Simulation summary

* monoclinic Ga2AlAu3Te6 (No. 8): PET-MAD-S 1.6 (machine-learned potential) bulk modulus K 49 GPa
* hexagonal TiZrN2 (11-20) surface (No. 187), 9.1 Å thin film: PBEsol average nearest-neighbor distance 2.080 Å, vertical distance between the film's topmost and bottommost nuclei 7.724 Å, smallest interatomic separation 1.963 Å
* rhombohedral AlScIn2O6 (No. 146): PBEsol ρ_calc 5.825 g/cm3, average nearest-neighbor distance 1.989 Å, unit-cell parameter a 5.295 Å, unit-cell edge length c 14.01 Å, mean separation ⟨d⟩ between indium and its 6 closest neighbors 2.189 Å
* wurtzite CdTe (P63mc), neutral O interstitial, 36-atom cell: HSE06 calculated maximum bandgap in the neighbourhood of the Fermi energy 1.694 eV, calculated gap between the highest occupied and lowest unoccupied levels 1.694 eV [observed: CdTe (P63mc): band gap = 1.47 eV (film, UV-Vis absorption)]
* monoclinic LiGaCl4 (lithium tetrachlorogallate) (No. 12), isolated sheet, 1 ML: PET-OMAD-S+D3(BJ) (machine-learned potential) cleavage energy Ecl 0.27 J/m2
* tetragonal Ru2VTa (110) surface (No. 123), 10.3 Å thin film: WC density of electronic states g(E) within roughly 0.2 eV on either side of the Fermi level 1.051 states/eV per atom
* Ga4AlB3N8 (Pmm2), Ge substituting for Ga (site 2 of 3), 1 in 8: PET-OMat-S (machine-learned potential) substitution energy E_sub 1.04 eV
* hexagonal SnSSe (No. 186), isolated sheet, 4 ML: rev-vdW-DF2 cleavage energy Ecl 0.31 J/m2
* GeSi2C2Sn (P3m1): LDA density of electronic states g(E) within roughly 0.4 eV on either side of the Fermi level 0.134 states/eV per atom
* CuPt-ordered GaInP2, Mg-on-In substitution, 25% Mg-doped: PBEsol unit-cell parameter a 3.963 Å, unit-cell edge length c 19.81 Å, mean distance between the dopant and its 4 nearest neighbours 2.465 Å, atomic volume change ΔΩ/Ω0 -1.125 %
* Mo4SeTe7 (P3m1), neutral H interstitial, 36-atom cell: LDA (remark: doubtful) net μ_spin per cell 0.258 Bohr magnetons, largest atomic spin magnetic moment 0.056 Bohr magnetons
* TaTiSi4, (110)-cut slab, ≈8-Å-thick layer, indices in the ordered crystal's lattice basis: PBE calculated band-gap energy 0.00 eV
* MnP-type PdSi (Pnma), (100) surface, 11.1 Å film: PBE (remark: doubtful: it includes the strain energy of another functional's geometry) surface formation energy 1.49 J/m2
* monoclinic YCl3 (yttrium chloride) (No. 12), isolated sheet, 2 ML: PET-OMat-S+D3(BJ) (machine-learned potential) cleavage energy Ecl 0.16 J/m2
* WO2 (tungsten dioxide), P-on-O substitution in a sheet, 4.17% P-doped: PBEsol (remark: doubtful) net μ_spin per cell 0.406 Bohr magnetons, largest atomic spin magnetic moment 0.019 Bohr magnetons
* Ru, (111) film, about 11 Å thick, with Co for the outermost Ru: PBEsol average nearest-neighbor distance 2.542 Å, geometric thickness (center to center of the outermost atoms) 8.315 Å, distance from a substituted site to the nearest host atom in the film 2.512 Å